DFT results

At the PBEsol level, hexagonal MgS in P6$_3$mc (-1.5% isotropic strain within the (0001) plane) shows an E$_{strain}$ of 3.230 meV atom⁻¹ and an average in-plane normal stress (+ tensile, − compressive) of -1.542 GPa. At the PBEsol level, trigonal ordered Mg$_{0.5}$Zn$_{0.5}$Se in P3m1 shows a volume per atom of 24.3 A^3/atom. According to MACE-MPA-0 (machine-learned potential), tetragonal LiFe$_2$ZnAs$_2$ in P4mm (ε = +2% along [001], all other strain components zero) has a min. optical phonon freq. at Γ (imag. as negative) of 98.83 cm-1. According to PET-OMat-S (machine-learned potential), Co3NiSi8 in I4/mmm (+0.75% uniaxial strain along [110]) has a volume per atom of 12.9 A^3/atom. According to LDA, gamma-CuI in F$\bar{4}$3m has a calculated E$_{gap}$ of 1.09 eV. In the lab, CuI (F-43m) shows a band gap of 3.1 eV (approximate value). At the rigid-ion Morse (force field) level, cubic Ni$_3$MgO$_4$ in Pm$\bar{3}$n shows an elastic constant C$_{11}$ of 368.4 GPa, an elastic constant C$_{12}$ of 28.79 GPa and an elastic constant C$_{44}$ of -30.41 GPa. According to PBE+D3(BJ), monoclinic InS in C2/m (+0.5% isotropic strain within the (001) plane) has a calculated smallest valence-to-conduction band gap at the same k-point of 1.353 eV. Experimentally, unstrained InS (Pnnm) has a smallest direct gap of 2.44 eV (single crystal, 300 K, optical measurements). According to WC, cubic Li$_3$Cu in Pm$\bar{3}$m (using the Au$_3$Cu cell parameters) has a mean density of states in a window of roughly ±0.2 eV centred on E$_F$ of 0.379 states/eV per atom and a mean carrier speed at the Fermi energy of 6.396 10⁵ m/s. At the PBEsol level, TiNbGe2Si2 in F222 (+2% uniaxial strain along [010]) shows an a-axis lattice constant of 4.879 Å, a b of 8.598 Å, a cell length c of 8.653 Å, a theoretical density of 6.262 g cm⁻³, an avg. NN distance r$_{NN}$ of 2.569 Å and a d$_{min}$(Ge–first shell) of 2.553 Å. At the PBEsol level, monoclinic HfWZr$_2$Si$_4$ in Pm ([010] axis strained uniaxially by -2%) shows a volume per atom of 16.1 A^3/atom. According to PBEsol, hexagonal MoSeTe in P$\bar{6}$m2 (remark: doubtful) has a directional harmonic mean hole mass ⟨1/m$_h$*⟩⁻¹ of 0.955 m₀. According to PBE, PdCd3 in Pm-3m has an elastic constant C$_{44}$ of 39.12 GPa, a Poisson's ratio (Hill) of 0.364, a polycrystalline longitudinal sound velocity of 3.483 km/s, a polycrystalline transverse sound velocity of 1.611 km/s and a Debye temperature Θ$_D$ from the average sound velocity of 201.8 K. At the LDA level, monoclinic ordered GeS$_{0.25}$Se$_{0.5}$Te$_{0.25}$ in Pm ([010] axis strained uniaxially by +4.5%) shows an effective mass of electrons of 0.21 m₀. According to r²SCAN, hexagonal TaW$_4$CN$_4$ in P$\bar{6}$m2 (+3% isotropic strain within the (0001) plane) (remark: doubtful: the k-mesh, or the interpolation on it, may be too coarse) has a mean density of states in a window of roughly ±0.2 eV centred on E$_F$ of 0.403 states/eV per atom. At the GW (G0W0@PBE) level, orthorhombic SiZrO$_4$ in Cmmm shows a calculated E$_{gap}$ of 3.18 eV. Experiment gives SiZrO4 (I41/amd) a band gap of 7.1 eV (estimate from synchrotron-excited luminescence spectra). According to LDA, KF in Fm-3m (+2.4% biaxial strain in the (001) plane, other dimensions held) has a min. optical phonon freq. at Γ (imag. as negative) of 175.6 cm-1.